Simulation summary

At the GGA-PBEsol level, CsCl-type cobalt monosilicide (space group No. 221) (uniaxial [001] strain of +1.6%) shows a volume of 10 Å³/atom.
According to GGA-PBEsol, ordered Sc3Hf0.5Zr0.5O (space group No. 8) has a formation energy of -1.2 eV/atom.
According to PET-OMAD-S (machine-learned potential), In4N2AsSb (space group No. 25) has a volume of 22 Å³/atom.
At the SevenNet-0 (machine-learned potential) level, Hf7Rh6 (space group No. 166) shows a formation energy of -0.7 eV/atom.
According to GGA-PBEsol, AlIn2N2P (space group No. 44) has a volume of 17 Å³/atom.
According to DFT-LDA, InGaMgO4 (space group No. 160) has a calculated band gap of 2.1 eV.
According to PBEsol+SOC, WC-type molybdenum phosphide (+2% (11-20) biaxial strain, out-of-plane dimension fixed) has a density of states within about 0.2 eV of the Fermi level of 0.410 states/eV per atom, a mean Fermi velocity of 5.979 10⁵ m/s, an energy relative to the unstrained cell of 20.54 meV/atom and a mean in-plane stress, positive in tension of 11.04 GPa.
At the GGA-PBEsol level, BaAs (space group No. 194) shows a volume of 34 Å³/atom.
At the r2SCAN meta-GGA level, Zr4Ir4FeCoNi2Al4 (space group No. 121) (+4.5% isotropic strain within the (001) plane) (remark: doubtful) shows a largest spin moment on one atom of 1.558 μB.
At the GGA-PBEsol level, tungsten digermanide (space group No. 70) (fixed TiGe2 cell) shows a mean distance to the nearest neighbour of 2.610 Å and a mean distance from the W site to its 10 nearest neighbours of 2.765 Å.
At the vdW-DF2 level, TiAl2 (space group No. 65) (+1.5% isotropic strain within the (100) plane) shows a density of states within about 0.2 eV of the Fermi level of 0.467 states/eV per atom, an energy relative to the unstrained cell of 4.480 meV/atom and a mean in-plane stress, positive in tension of 2.761 GPa.
According to AM05, Sn3Cd3STe5 (space group No. 8) (remark: doubtful: it includes the strain energy of another functional's geometry) has a formation energy of -0.3 eV/atom.
According to HSE06 hybrid DFT, B11 TiAu (space group P4/nmm) (-0.8% uniaxial strain along [001]) has a calculated band gap of 0.0 eV.
At the mBEEF level, Al3P2As (space group No. 71) shows a formation energy of -0.3 eV/atom.
According to GGA-PBEsol, WIr4Ag3 (space group I4/mmm) has a density of states within about 0.2 eV of the Fermi level of 0.934 states/eV per atom, a shear modulus (Hill average) of 94.39 GPa, a Young's modulus (Hill average) of 250.7 GPa, an elastic constant C11 of 356.1 GPa, an elastic constant C12 of 189.2 GPa and an elastic constant C13 of 198.1 GPa.
Experimentally, BaZrO3 (Pm-3m) has a formation enthalpy of -1780 kJ/mol (298 K, Barin's thermochemical tables). According to GGA-PBEsol, cubic barium zirconate (space group No. 221) (Pm-3m starting model) has a formation energy of -3.4 eV/atom.
At the r2SCAN meta-GGA level, Co3Ni2Cu2 (space group No. 160) (under 6 GPa pressure) shows a magnetic moment of 1.0 μB/atom.
According to GGA-PBEsol, CoPdSi4 (space group No. 123) has a volume of 14 Å³/atom.
According to PBEsol+DMFT, LiLuNiPb (space group F-43m) (+0.5% biaxial strain in the (001) plane) has a largest lasting moment of a d shell in the paramagnet of 0.019 μB and a largest instantaneous moment of a d shell of 0.975 μB.
According to HSE06 hybrid DFT, Rb3TcO4 (space group No. 121) (uniaxial [100] strain of -2%) has a lattice constant c of 8.590 Å, a density of 4.012 g/cm³, a mean distance to the nearest neighbour of 2.172 Å, a shortest distance from Rb to its first shell of neighbours of 2.769 Å, a longest distance from Rb to its first shell of neighbours of 2.862 Å and a mean transverse strain of 0.981 %.
According to r2SCAN+D3(BJ), C9H5N (space group No. 2) (+1.5% isotropic strain within the (001) plane) has a longest distance from H to its first shell of neighbours of 1.085 Å and a strain normal to the (001) plane of -0.978 %.
At the r2SCAN meta-GGA level, ScLu2TaO7 (space group No. 63) shows a formation energy of -3.6 eV/atom.
According to GGA-PBEsol, Sc4PSeS2 (space group No. 65) has a volume of 18 Å³/atom.
At the HISS level, C2Cl4N3P (space group Cmcm) (+1.5% biaxial strain in the (010) plane, other dimensions held) shows a calculated band gap of 5.5 eV.
At the r2SCAN+SOC level, NdBiO2Te (space group No. 11) shows a hole mass (harmonic mean over directions) of 0.519 m_e, a largest spin moment on one atom of 2.665 μB and a largest orbital moment on one atom, in size of 0.589 μB.
At the HSE06 hybrid DFT level, ordered Mg0.25Hg0.5Zn0.25Te (space group No. 115) (uniaxial [001] strain of +1%) shows an electron effective mass of 0.08 m_e.
At the GGA-PBEsol level, Rb2ZrClBr5 (space group I4mm) shows a formation energy of -1.8 eV/atom.
At the MACE-MPA-0 (machine-learned potential) level, Sn5Ge10C (space group No. 156) shows a bulk modulus of 57 GPa.
According to HSE06 hybrid DFT, CdInGaGeN4 (space group I-4) (-1% uniaxial strain along [100]) has a calculated smallest direct gap of 1.817 eV, a hole mass (harmonic mean over directions) of 0.379 m_e, an energy relative to the unstrained cell of 0.579 meV/atom and a uniaxial stress, positive in tension of -1.452 GPa.
At the GGA-PBEsol level, B2 TiRu (space group No. 221) shows a bulk modulus of 234 GPa.
At the r2SCAN meta-GGA level, LiScTaCoCu2Al3 (space group No. 6) (+0.8% isotropic strain within the (001) plane) shows a density of states within about 0.2 eV of the Fermi level of 0.648 states/eV per atom, an energy relative to the unstrained cell of 0.863 meV/atom and a mean in-plane stress, positive in tension of 1.094 GPa.
According to DFT-LDA, VCrPt6 (space group No. 123) (-0.75% isotropic strain within the (001) plane) has a density of states within about 0.2 eV of the Fermi level of 0.985 states/eV per atom, a spin polarisation near the Fermi level of 56.89 % and a largest spin moment on one atom of 2.880 μB.